Calculations on chalcopyrite CuInSe2 (+1.6% uniaxial strain parallel to [110]) with r2SCAN+D3(BJ)-ATM (remark: doubtful: the gap is so narrow that the bands may be crossed or inverted) yield a theoretical VBM–CBM gap of 0.02 eV. Measurements on unstrained CuInSe2 (I-42d) find a band gap of 1.05 eV (optical absorption).

Calculations on Pd2SrZr (space group P4/mmm, No. 123) (-1.5% equibiaxial strain in (001)) with r2SCAN yield a theoretical VBM–CBM gap of 0.00 eV.

With B3PW91, we obtain for AsCaCdH (space group P6_3mc, No. 186) a theoretical VBM–CBM gap of 2.29 eV.

With DD-RSH-CAM, we obtain for C4HgMgN4S4 (space group I-4, No. 82) a theoretical VBM–CBM gap of 5.14 eV.

With HSE06, we obtain for Cd4Mg3S5Se2 (space group R3m, No. 160) a theoretical VBM–CBM gap of 2.57 eV.

Calculations on MgZn2S2Se (space group P3m1) (on the lattice of CdZn2S2Se) with GW (G₀W₀@HSE06) yield a theoretical VBM–CBM gap of 3.28 eV.

Calculations on Mg2STe4Zn3 (space group R3m, No. 160) (in the Cd3Mg2STe4 lattice) with PBEsol yield a theoretical VBM–CBM gap of 0.30 eV.

With DD-RSH-CAM, we obtain for CaFO (space group C2/m, No. 12) a theoretical VBM–CBM gap of 9.01 eV.